Simulation summary

crystal	space group	case	experiment	method	result
Pb₂ZrNbO₆	P4/mmm	+2% uniaxial strain along [001]	-	PET-OMAD-S (machine-learned potential)	energy relative to the unstrained cell 4.371 meV/atom; uniaxial stress, positive in tension 4.930 GPa
ZrTiSe₄	P2/m	+2.4% biaxial strain in the (100) plane	unstrained ZrTiSe4 (P2/m): volume 23.13 Å³/atom (diffraction)	PBE+D3(BJ)	volume 23 Å³/atom
Ba2LaTaO6	R-3	-	-	DFT-PBE	electron effective mass 0.82 m_e
Sb4SeTe5	P1	+3% biaxial strain in the (100) plane, other dimensions held	-	PET-OMat-S+D3(BJ) (machine-learned potential)	energy relative to the unstrained cell 10.63 meV/atom; mean in-plane stress, positive in tension 1.675 GPa